Calculated properties

rhombohedral GeCrTe<sub>3</sub> in R-3 by LDA+U -> largest spin moment on one atom 3.357 μB [measured: ordered moment 3 μB (layered van der Waals crystal, ferromagnetic, single crystal, for Cr, 10 K, magnetization)]
CuPt-ordered GaAlAs<sub>2</sub>, neutral vacancy on the arsenic sublattice (next to 1 Al and 3 Ga), 28-atom cell by LDA -> calculated widest gap near the Fermi level 0.698 eV, calculated gap between filled and empty levels 0.000 eV